First-principles data

Rb5Ca2As3 [I4/mmm] / PBE / formation energy -0.55 eV per atom
K2BiSbTe4 [C2/m] / SevenNet-l3i5 (machine-learned potential) / formation energy -0.60 eV per atom
tetragonal NaNbO3 [P4/mbm] / optB86b-vdW (remark: doubtful: it includes the strain energy of another functional's geometry) / formation energy -2.72 eV per atom; vs measured: NaNbO3 (orthorhombic perovskite, Pbcm): formation enthalpy = -1299 kJ/mol (powder, 298 K, oxide melt solution calorimetry with thermochemical cycle)
ordered Zn0.75Cd0.25O [P-43m] / MACE-MPA-0 (machine-learned potential) / formation energy -1.44 eV per atom
ordered SnS0.5Se1.5 [Pm] / PBE+D2 (remark: doubtful: it includes the strain energy of another functional's geometry) / formation energy -0.41 eV per atom
Nb4Co4SnPb3 [P-43m] / PBEsol / formation energy -0.10 eV per atom
K2NiAs2 [Cmcm] / PET-OMat-S+D3(BJ) (machine-learned potential) / formation energy -0.38 eV per atom
Pd3Cu3In2 [Pmm2] / PET-MAD-S 1.6 (machine-learned potential) / formation energy -0.30 eV per atom